First-principles data

According to DFT-LDA, HfSiO4 in P-42_1m, tetragonal (under 2.5 GPa pressure) has a hole mass (harmonic mean over directions) of 2.112 m_e.

At the DFT (PBEsol) level, SnGeO4 in P-42_1m, tetragonal (sheared by +1.5% between the [001] and [110] axes) shows a hole mass (harmonic mean over directions) of 1.441 m_e, an energy relative to the unstrained cell of 0.808 meV/atom and a shear stress of 1.580 GPa.

According to DFT (PBEsol), ZrTiCo2P2 in P-4m2, tetragonal has a hole mass (harmonic mean over directions) of 1.095 m_e, a shear modulus (Hill average) of 98.95 GPa, a Young's modulus (Hill average) of 253.0 GPa, an elastic constant C11 of 325.9 GPa and an elastic constant C12 of 123.0 GPa.

According to DFT (PBEsol), HfZrO4 in P2_1, monoclinic ((001) biaxial strain, ε = -1.2%) (remark: doubtful) has a hole mass (harmonic mean over directions) of 2.977 m_e.

According to PBEsol+D3(BJ), AsAlO3 in R3m, rhombohedral (under 4.5 GPa pressure) has a hole mass (harmonic mean over directions) of 1.323 m_e.

At the r2SCAN meta-GGA level, CuCrO2 in C2/m shows a hole mass (harmonic mean over directions) of 1.537 m_e and a largest spin moment on one atom of 2.808 μB. In the lab, CuCrO2 (R-3m) shows an ordered moment of 2.8 μB (single crystal, for Cr, 5 K, neutron diffraction).

At the DFT-LDA level, Sr2ScNbO6 in P4/mmm, tetragonal shows a hole mass (harmonic mean over directions) of 1.492 m_e.

At the DFT (PBEsol) level, a two-dimensional crystal of ZrMo2O8 (+0.8% in-plane uniaxial strain perpendicular to the shortest lattice vector) (remark: doubtful) shows a hole mass (harmonic mean over directions) of 5.821 m_e.

At the DFT-LDA level, GaAlNP in Cm, monoclinic ((010) biaxial strain, ε = -3%) shows a hole mass (harmonic mean over directions) of 0.297 m_e, an energy relative to the unstrained cell of 19.11 meV/atom and a mean in-plane stress, positive in tension of -6.653 GPa.

According to DFT (PBEsol), monoclinic AlNbO4 in C2/m, monoclinic (sheared by +1.8% between the [001] and [010] axes) (remark: doubtful) has a hole mass (harmonic mean over directions) of 2.881 m_e.

According to DFT-LDA, ZrGeO4 in Cmmm, orthorhombic has a hole mass (harmonic mean over directions) of 1.731 m_e.

According to revPBE, Ga7AlP8 in P3m1, trigonal ((0001) biaxial strain, ε = -3%) has a hole mass (harmonic mean over directions) of 0.276 m_e, an energy relative to the unstrained cell of 23.32 meV/atom and a mean in-plane stress, positive in tension of -6.006 GPa.